{"compound": "YHfAs", "space_group": "P4/nmm", "method": "DFT (r2SCAN)", "volume [Å³ per atom]": 22.0}
{"compound": "Sr2AlNbO6", "space_group": "P4/mmm", "method": "SCAN+rVV10", "volume [Å³ per atom]": 11.9}
{"compound": "W2Ge3", "space_group": "I4/mmm", "method": "DFT (PBEsol)", "volume [Å³ per atom]": 15.0}
{"compound": "AlN", "space_group": "P42/mnm", "method": "vdW-DF3-opt2", "volume [Å³ per atom]": 11.0, "measured": "AlN (P63mc): volume 10.43 Å³/atom (diffraction)"}
{"compound": "BeCN2", "space_group": "I-4m2", "system": "-1% uniaxial strain along [001]", "method": "PET-OMat-S (machine-learned potential)", "volume [Å³ per atom]": 9.6}
{"compound": "AuSeH", "space_group": "P-1", "method": "rev-vdW-DF2", "volume [Å³ per atom]": 22.0}
{"compound": "α-VSr2O4", "system": "+2% biaxial strain in the (001) plane", "method": "rMS-RPBEl", "volume [Å³ per atom]": 13.8, "measured": "unstrained VSr2O4 (I4/mmm): volume 13.22 Å³/atom (diffraction)"}
{"compound": "Cs3Na3P2", "space_group": "R-3m", "method": "PET-OMat-S (machine-learned potential)", "volume [Å³ per atom]": 39.5}
{"compound": "HfCdN2", "space_group": "R-3m", "method": "DFT (PBEsol)", "volume [Å³ per atom]": 12.5}
{"compound": "antifluorite Mg2C", "method": "AFQMC", "volume [Å³ per atom]": 13.4}
{"compound": "ZrTiSe2Te2", "space_group": "P3m1", "system": "+0.5% uniaxial strain along [11-20]", "method": "r²SCAN+D3(BJ)", "volume [Å³ per atom]": 26.6}
{"compound": "ordered Cs0.5Rb0.5O", "space_group": "C2221", "method": "DFT (LDA)", "volume [Å³ per atom]": 22.4}
{"compound": "SnLa2MgO6", "space_group": "R-3", "system": "+2.4% uniaxial strain along [0001]", "method": "DFT (PBEsol)", "volume [Å³ per atom]": 12.9}
{"compound": "MgCaScIn", "space_group": "F-43m", "method": "rev-vdW-DF2", "volume [Å³ per atom]": 25.4}
{"compound": "PbNi4Sc", "space_group": "Cmmm", "method": "BEEF-vdW", "volume [Å³ per atom]": 15.5}
{"compound": "In3NAs2", "space_group": "P3m1", "system": "-2% biaxial strain in the (10-10) plane", "method": "DFT (LDA)", "volume [Å³ per atom]": 22.7}